Calculated properties

GeTe (germanium telluride) [Pmma, No. 51] by HSE06+D3(BJ) (remark: doubtful: it includes the strain energy of another functional's geometry) => formation energy per atom 0.07 eV/atom; vs measured: GeTe (R3m): formation enthalpy -7.8 kcal/mol, or -0.169 eV/atom (298 K)
Zr5Al3 [I4/mcm, No. 140] by PET-OMat-S (machine-learned potential) => formation energy per atom -0.37 eV/atom; vs measured: formation enthalpy -0.4975 eV/atom (Knudsen effusion)